Task: estimate the RPBE result for MgO.
Answer: volume per atom 10.1 Å3/atom
Experimentally, it has a volume of 9.34 Å³/atom (diffraction).

Q: What does PW91 give for wurtzite ZnSe (P63mc)?
A: The volume per atom is 23.5 Å3/atom.
Experiment gives it a volume of 22.39 Å³/atom (diffraction).

Q: What does PET-OMAD-S (machine-learned potential) give for A15 Cr3Si?
A: The volume per atom is 11.1 Å3/atom.
In the lab, Cr3Si (Pm-3n) shows a volume of 11.81 Å³/atom (diffraction).

Task: estimate the DFT (PBEsol) result for Cr4ZnCuO8 (I-4m2) (biaxially strained by +1.2% in the (100) plane).
Answer: volume per atom 10.1 Å3/atom

Q: What does DFT (PBEsol) give for In2AlGaO6 (Cm) (+4.5% biaxial strain in the (100) plane)?
A: The volume per atom is 12.1 Å3/atom.

Q: What does DFT (PBE) give for WTeO6 (R-3)?
A: The volume per atom is 12.7 Å3/atom.

Task: estimate the PET-OMAD-S (machine-learned potential) result for PbGe (F-43m).
Answer: volume per atom 31.6 Å3/atom

Q: What does r2SCAN meta-GGA give for InAlO3 (Pm-3m)?
A: The volume per atom is 9.9 Å3/atom.

Q: What does MACE-MPA-0 (machine-learned potential) give for CuGaCr4S8 (F-43m) (-2% uniaxial strain along [111])?
A: The volume per atom is 17.7 Å3/atom.

Q: What does DFT (PBEsol) give for lambda-Ta2O5 (Pbam) (P = 10 GPa)?
A: The volume per atom is 11.7 Å3/atom.
As measured, Ta2O5 (Pmmm) at ambient pressure has a volume of 12.73 Å³/atom (diffraction).

Q: What does PET-OMAD-S+D3(BJ) (machine-learned potential) give for ZrSiO4 (Cmmm)?
A: The volume per atom is 10.1 Å3/atom.
As measured, ZrSiO4 (I41/amd) has a volume of 10.94 Å³/atom (diffraction).

Task: estimate the rigid-ion Morse (force field) result for TiZrSrBaO6 (Pmm2) (uniaxial strain ∥ [001]: -0.8%).
Answer: volume per atom 13.4 Å3/atom